Calculated properties

With PBEsol, we obtain for K$_{2}$AgAuZrTe$_{4}$ [C222] a bulk modulus K of 25 GPa.
With r²SCAN, we obtain for RuCo$_{2}$NiRh$_{2}$Al$_{6}$ [Pmm2] a bulk modulus K of 202 GPa.
Calculations on Nb3Ta2N5 [Cm] with MACE-MPA-0 (machine-learned potential) yield a bulk modulus K of 406 GPa.
With PBEsol, we obtain for Fe$_{5}$CoPd$_{2}$Ni$_{2}$ [P4/mmm] a bulk modulus K of 205 GPa.
With PET-OMat-S (machine-learned potential), we obtain for Nb$_{2}$Ru$_{3}$Al [P4/mmm] a bulk modulus K of 220 GPa.
With HSE06, we obtain for ordered Mg$_{0.5}$Cd$_{0.5}$Te$_{0.5}$Se$_{0.5}$ [Cc] a bulk modulus K of 43 GPa.
With PET-OMat-S+D3(BJ) (machine-learned potential), we obtain for Mo2S3Te [P2/m] a bulk modulus K of 56 GPa.
With MACE-MPA-0 (machine-learned potential), we obtain for MgPt$_{2}$Si$_{2}$ [C2/m] a bulk modulus K of 145 GPa.
With PET-OMat-S (machine-learned potential), we obtain for CoSi [R-3m] a bulk modulus K of 201 GPa. Experiment gives CoSi (P213) a bulk modulus of 207 GPa.
Calculations on Sr$_{2}$Ni$_{3}$RuGe$_{4}$ [C222] with MACE-MPA-0 (machine-learned potential) yield a bulk modulus K of 64 GPa.
With PBEsol, we obtain for inverse perovskite Ba$_{3}$PbO a bulk modulus K of 39 GPa.
With HSE06, we obtain for CaMgAl$_{4}$ [F-43m] a bulk modulus K of 60 GPa.